Calculated properties

Compound; Space group; System; lab value; Theory; Remark; Result
Sn2GeSiO8; Cmm2; neutral Si-on-Sn antisite (site 2 of 2), 24-atom cell, from the pure elements; -; PBE; -; defect formation energy -1.76 eV
monoclinic ordered In0.5Ga0.5BN2; Pm; -; -; HSE06@PBE; -; calculated band gap 3.02 eV
(100) tetragonal Nb3B2 surface; P4/mbm; film thickness 9.2 Å; Nb3B2 (P4/mbm): work function 3.3 eV (thermionic emission); LDA; -; work function 4.18 eV
monoclinic MgTiO3; C2/m; neutral O vacancy defect (5-fold site), 30-atom simulation cell, with respect to the elemental phases; -; RPBE; -; defect formation energy 5.87 eV
2H-SnS2; P-3m1; 2D slab, 3 ML; SnS2 (P-3m1): ionisation energy 6.44 eV (single crystal, 300 K, slight surface contamination, possible band bending, XPS); LDA; -; ionization potential 6.83 eV
hexagonal MgS; P6_3mc; neutral Mg vacancy defect (site 3 of 4), supercell of 64 atoms; -; PBE; -; "net spin moment of the cell 2 μB; largest spin moment on one atom 0.552 μB"
orthorhombic ordered Sc0.25In0.5Ga0.25N; Cmmm; -; -; PBE; doubtful: the cell's symmetry or starting geometry may have kept it from a lower structure; energy of formation -0.23 eV per atom
Y2Sc2Si3; P-6m2; (11-20) surface, 11.8 Å film; -; r2SCAN; -; density of states within about 0.2 eV of the Fermi level 0.564 states/eV per atom
orthorhombic ordered ZnS0.6Se0.2Te0.2; Imm2; -; -; PBEsol; -; "shear modulus (Hill average) 29.56 GPa; Young's modulus (Hill average) 77.10 GPa; Poisson's ratio (Hill average) 0.304; longitudinal speed of sound in a polycrystal 4.644 km/s; transverse speed of sound in a polycrystal 2.463 km/s"
(100) orthorhombic Ga3AsP2 surface; Cmc2_1; film thickness 17.5 Å; -; vdW-DF-cx; doubtful: it includes the strain energy of another functional's geometry; surface energy 0.88 J/m²
PtNiSi2; Pmc21; (010) surface, 5.9 Å film; -; r2SCAN; -; density of states within about 0.2 eV of the Fermi level 0.625 states/eV per atom
alpha-Si3N4; -; -; optical gap 5.6 eV (powder, diffuse reflectance edge); r2SCAN; -; "calculated widest gap near the Fermi level 5.296 eV; calculated gap between filled and empty levels 5.296 eV"
HfVH4; R-3m; -; -; PBE; doubtful; "density of states within about 0.4 eV of the Fermi level 0.438 states/eV per atom; largest spin moment on one atom 1.220 μB"
HgS; -; (110) slab, slab thickness of about 10 Å; -; PBEsol; -; "lattice constant a 4.164 Å; lattice constant b 5.889 Å; mean distance to the nearest neighbour 2.499 Å; height between the outermost atoms 8.651 Å"
monoclinic HfTa4C5; C2/m; neutral Hf-on-Ta antisite (site 1 of 2), supercell of 30 atoms; -; r2SCAN+D3(BJ); -; density of states within about 0.4 eV of the Fermi level 0.260 states/eV per atom
HgZnSeTe; R3m; neutral Te-on-Zn antisite, 28-atom cell, from the pure elements; -; PBEsol; doubtful; defect formation energy 1.67 eV
(010) monoclinic YSc2AlN4 surface; Cm; film thickness 7.9 Å; -; HSE06; -; ionization potential 3.76 eV
CdI2-type MgI2; -; Br replacing I, on 1 of 18 sublattice sites; -; r2SCAN+D3(BJ); -; "lattice constant a 4.132 Å; lattice constant c 6.888 Å; mean distance from the doped site to its 3 nearest neighbours 2.720 Å; change in volume per atom -1.008 %"
rutile RuO2; -; W replacing Ru, on 1 of 8 sublattice sites; -; PBEsol; -; density of states within about 0.4 eV of the Fermi level 0.615 states/eV per atom
Zr4Al2CS; P-3m1; B substituting for C, 1 in 4; -; PBE; doubtful: it includes the strain energy of another functional's geometry; substitution energy 1.16 eV
cubic KSrNbPO6; F-43m; neutral H interstitial defect, 40-atom simulation cell, with respect to the elemental phases; -; PET-MAD-S 1.6 (machine-learned potential); -; defect formation energy 1.79 eV
orthorhombic AgCuHgI4; P222; -; -; HSE06; doubtful; calculated widest gap near the Fermi level 1.661 eV
rhombohedral La2YH6F3; R-3m; -; -; PBEsol; -; "density 3.735 g/cm³; mean distance to the nearest neighbour 2.244 Å; lattice constant a 6.988 Å; lattice constant c 13.56 Å; mean distance from La to its 8 nearest neighbours 2.353 Å; mean distance from Y to its 8 nearest neighbours 2.232 Å"
In6Te3Se2S; -; 2D slab; -; r2SCAN; -; energy of formation -0.55 eV per atom
TiO2-II; -; N replacing O, on 1 of 16 sublattice sites; -; PBE; -; "lattice constant a 4.592 Å; lattice constant b 5.592 Å; lattice constant c 4.954 Å; mean distance from the doped site to its 3 nearest neighbours 2.025 Å; change in volume per atom 0.970 %"
(11-20) rhombohedral Cs2O surface; R-3m; film thickness 6.4 Å; -; PBE; -; ionization potential 2.26 eV
monoclinic MoSSe; Pm; 2D slab, 1 monolayer; MoSSe (P3m1): optical gap 1.68 eV (film, 1 layer, photoluminescence); PBE0@PBE; -; calculated band gap 2.92 eV
(111) fluorite-type NiSi2 surface; -; film thickness 15.7 Å; NiSi2 (Fm-3m): work function 5.03 eV; PBE; -; work function 4.61 eV
ZrPt; Cmcm; (001) surface, 10.7 Å film; -; PBEsol; -; surface energy 2.13 J/m²
TaN; -; (11-20) slab, ~9 Å thick, outermost Ta replaced by Mo; -; PBE; -; work function 4.45 eV
cubic Ba3EuO4; Pm-3m; -; -; MACE-MPA-0 (machine-learned potential); -; volume 20.8 Å³ per atom
L11 PtAg; R-3m; neutral Pt vacancy defect, 32-atom simulation cell, Pt-rich chemical potentials; -; PET-OMat-S (machine-learned potential); -; defect formation energy 1.68 eV